- orthorhombic YAc2RhO7 (Cmcm): DFT (r2SCAN) (remark: the magnetic order is undecided) net magnetic moment μ 0.2 Bohr magnetons per atom
- triclinic Ba(IO3)2·H2O (P-1): DFT (r2SCAN) shear modulus of elasticity 15 GPa, elastic modulus 40 GPa
- orthorhombic TlIn3Te3 (Pnnm): r²SCAN+rVV10 volume 33 Å³/atom
- Sc2MgB6 (Pmma): DFT (r2SCAN) compression modulus 182 GPa
- alpha-MnSe (Fm-3m): r²SCAN, at 300 K with vibrations phonon-corrected volume V at 300 K from the r2SCAN meta-GGA 20.24 Å³/atom [lab value: volume 20.66 Å³/atom (diffraction)]
- triclinic CrNbO4 (P-1): a learned potential, harmonic, on a structure that the potential relaxed and DFT didn't MLIP-predicted lowest ω_opt(Γ) (< 0 if imaginary) 93 1/cm, ω_max(Γ) (MLIP, no LO-TO splitting) 827 1/cm, lowest cell-doubling zone-boundary phonon frequency (MLIP, imaginary modes shown as negative) 70 1/cm, MLIP minimum phonon frequency ω_min (negative if imaginary, otherwise 0) 0 1/cm, MLIP maximum phonon frequency 857 1/cm, first moment of the normalised phonon DOS from a machine-learned potential 405 1/cm
- ZnGeAsP (Cc), (221) surface: DFT (r2SCAN) surface energy per unit area 0.8 J/m²
- triclinic Sr5La19Bi3S29 (P1), gap: own, wavelength: 248, period: 100, width: 30, height: 150: r²SCAN, with independent particles thin-film refractive index (n) at λ = 248 nm 2.58, k (film, λ = 248 nm) 1.66
- orthorhombic ordered Sn0.25Ge0.75O2 (Cmmm), temperature: 300: Boltzmann equation in PET-MAD, on a structure that the potential relaxed and DFT didn't average κL at 300 K (MLIP, BTE) 27.71 W/(m K), κL along the highest-κL direction (BTE, MLIP, 300 K) 35.31 W/(m K), smallest principal value of the MLIP-based BTE lattice thermal conductivity tensor at 300 K 22.30 W/(m K), ratio of maximum to minimum directional lattice thermal conductivity at 300 K from the Boltzmann transport equation with a machine learning interatomic potential 1.58, mean lattice contribution to the thermal conductivity at 300 K with all elements monoisotopic (Boltzmann equation, machine-learnt potential) 28.96 W/(m K), average phonon broadening relative to mode frequency at 300 K from the BTE with a machine-learning force field 0.98 %
- tetragonal Y2BiO2 (I4/mmm): DFT (r2SCAN) smallest eigenvalue of the plasma frequency tensor 0.27 eV, plasma frequency anisotropy ωp,mid/ωp,max along the principal axes 1, solar absorptivity of a planar surface 46 %, light transmittance τv of a layer of thickness 10 nm under daylight illumination 95 %, plasmonic figure of merit −ε′/ε″ at 633 nm 0.00, R at 633 nm 65 %
- KCdInSe3 (Cc): r²SCAN+rVV10 formation energy from the elements -1.0 eV per atom
- Dy2MgTiO6 (P21/c): hybrid DFT (HSE06) (remark: 4f levels left out) theoretical minimum direct band gap 5.15 eV